mBJ run on SnSSe in I4_1md, +1.5% uniaxial strain along [110], other dimensions held finished: calculated band gap = 1.39 eV; vs observed: SnSSe (alloy, P-3m1): band gap = 1.59 eV (nanostructure, diffuse reflectance)
PET-OMat-S (machine-learned potential) run on GaAl3PAs3 in Amm2, -1.5% biaxial strain in the (001) plane finished: energy relative to the unstrained cell = 3.618 meV/atom, mean in-plane stress, positive in tension = -1.708 GPa
HISS run on L21 MnRu2Sb finished: magnetic moment = 1.09 μB per atom
PBEsol run on KAg3Se2 in P-3m1 finished: hole mass (harmonic mean over directions) = 0.497 m_e, shear modulus (Hill average) = 8.66 GPa, Young's modulus (Hill average) = 21.76 GPa, elastic constant C11 = 39.11 GPa, elastic constant C12 = 16.48 GPa
PBEsol run on Ta2W4Ti in R-3m finished: elastic constant C33 = 384.5 GPa, elastic constant C44 = 80.62 GPa, Poisson's ratio (Hill average) = 0.351, longitudinal speed of sound in a polycrystal = 4.660 km/s, transverse speed of sound in a polycrystal = 2.231 km/s, elastic Debye temperature = 295.5 K
LDA run on CaBaTi2O6 in Amm2 finished: bulk modulus = 128 GPa
optPBE-vdW run on Re3S5Se in P3m1 finished: formation energy = -0.32 eV per atom
PBEsol run on In2BPSb2 in I-4m2 finished: lowest optical phonon at the zone centre (negative if imaginary) = 28.54 cm⁻¹
HSE06 run on Ga4PAsSb2 in Pmm2, +1.5% uniaxial strain along [010] finished: longest distance from As to its first shell of neighbours = 2.535 Å, mean transverse strain = -0.325 %
PBEsol run on LiHg2BSe4 in I-4 finished: bulk modulus = 50 GPa
SevenNet-0 (machine-learned potential) run on lithium thiophosphate (Li3PS4) in P-43m finished: formation energy = -0.94 eV per atom
BEEF-vdW run on HfAuAg in I4mm finished: volume = 19.0 Å³ per atom